First-principles data

PBE gives the (1 0 0) surface plane of BCT-ZnO (11.2 Å slab) a specific surface energy of 0.6 J/m².
LDA predicts that the (11-20) surface of CdZnSe2 in P3m1 (6.2 Å film) has a specific surface energy of 0.4 J/m².
PET-MAD-S 1.6 (machine-learned potential) predicts that Sn on the Ga site (SnGa) (14-fold site) in Li2RhPtGa4 in R-3m, no. 166 (biaxially strained by +2% in the (0001) plane ({111} in cubic notation), substituted fraction 1/16) has a substitution energy of 0.3 eV.
AM05 predicts that S on the N site (SN) (site 3 of 3) in BaSi6N8 in Imm2, no. 44 (1 of 16 replaced) (remark: doubtful) has a total spin magnetic moment of the cell of 0.111 μB and a largest atomic spin magnetic moment of 0.005 μB.
HSE06@PBE gives the (11-20) surface plane of Mg2PCl in P-6m2, no. 187 (6.7 Å slab) an ionization potential of 5.4 eV.
PBEsol gives neutral antisite Si on the Pt sublattice (SiPt) in PtSi4 in P4/nbm, no. 125 (40-atom supercell, Si-rich conditions) (remark: doubtful: it includes the strain energy of another functional's geometry) an energy of formation of 2.1 eV.
MACE-MPA-0 (machine-learned potential) predicts that neutral antisite Se on the S sublattice (SeS) (site 2 of 3) in ordered SnS1.25Se0.75 in R3m, no. 160 (24-atom cell, μi = μi(pure element)) has an energy of formation of 0.1 eV.
LDA predicts that MoN in P63/mmc, no. 194 has a mean density of states in a window of roughly ±0.4 eV centred on EF of 0.390 states/eV per atom.
HSE06 predicts that Li4NF in I41/a, no. 88 has a theoretical bandgap of 3.5 eV.
PBEsol gives Ru3Pt in Imm2, no. 44 an average distance from Pt to its 12 nearest neighbors of 2.692 Å.
SevenNet-0+D3(BJ) (machine-learned potential) predicts that InGaSSe in P-6m2, no. 187 has an enthalpy of formation of -0.6 eV atom⁻¹.
PBEsol gives the (10-10) surface plane of Mg2CdZn3O6 in P31m, no. 157 (14.9 Å slab) an average nearest-neighbor distance of 1.956 Å, a distance between the top and bottom atomic planes of the slab of 13.66 Å and a minimum atomic pair distance r_min of 1.866 Å.
PBE predicts that the neutral Zn vacancy (VZn) in a sheet of ZnIn2S4 (28-atom supercell) has a distance between the outermost atomic planes of 9.784 Å, a mean radial displacement of the defect's first coordination shell (positive outward) of 0.138 Å and a maximum atomic displacement in the host lattice of 0.303 Å.
PBE predicts that the (11-20) surface of CoAgAl in P3m1 (4.2 Å film) has a vacuum work function of 4.2 eV.
As measured, NbSi2 (P6222) has a work function of 4.34 eV. PBEsol gives the (0001) surface plane of hexagonal NbSi2 (6.6 Å slab) a vacuum work function of 4.1 eV.
vdW-DF-cx predicts that O on the F site (OF) in cubic perovskite KNiF3 (x_O = 16.7%) (remark: not the ground state; doubtful: the moment doesn't fit the electron count, so bands are partly filled on this k-mesh) has a total spin magnetic moment of the cell of 3.575 μB and a largest atomic spin magnetic moment of 1.325 μB.
Measurements on Ba2IrO4 (I4/mmm) find a band gap of 0.11 eV (film, 295 K, optical absorption edge). LDA gives the (0 0 1) surface plane of Ba2IrO4 in I4/mmm, no. 139 (19.6 Å slab) a theoretical bandgap of 0.0 eV.
PBEsol gives the (1 1 0) surface plane of ScGa in Pm-3m, no. 221 (9.5 Å slab) a mean density of states in a window of roughly ±0.2 eV centred on EF of 0.802 states/eV per atom.
AM05 predicts that O on the N site (ON) in WN in P3m1, no. 156 (+1.2% (0001) epitaxial strain, dopant fraction 1/18) has a mean density of states in a window of roughly ±0.4 eV centred on EF of 0.463 states/eV per atom.
PET-OMAD-S (machine-learned potential) gives InBN2 in P-4m2 (remark: doubtful: the cell and its end members may not have kept one structure) an energy of mixing ΔE_mix (reference states: BN and InN, both in space group F-43m) of 598.2 meV atom⁻¹.
PBE predicts that the (10-10) surface of ZrTiN2 in R-3m (3.6 Å film) has a vacuum work function of 3.7 eV.
PET-OMat-S (machine-learned potential) predicts that ZrCuInBi in P4/nmm, no. 129 (remark: without LO-TO splitting) has an ω_max(Γ) of 173 cm⁻¹.
LDA predicts that a nanosheet of BiSb3Se2Te4 in Cm, no. 8 (1 ML) (remark: doubtful) has a hole effective mass mh* harmonically averaged over directions of 0.221 m_0.
PBE gives a film, in (010) orientation, of ordered Sc0.5In0.5N (roughly 8 Å in thickness, corresponding to a {110} face of the cubic parent) (remark: doubtful) a vacuum work function of 4.2 eV.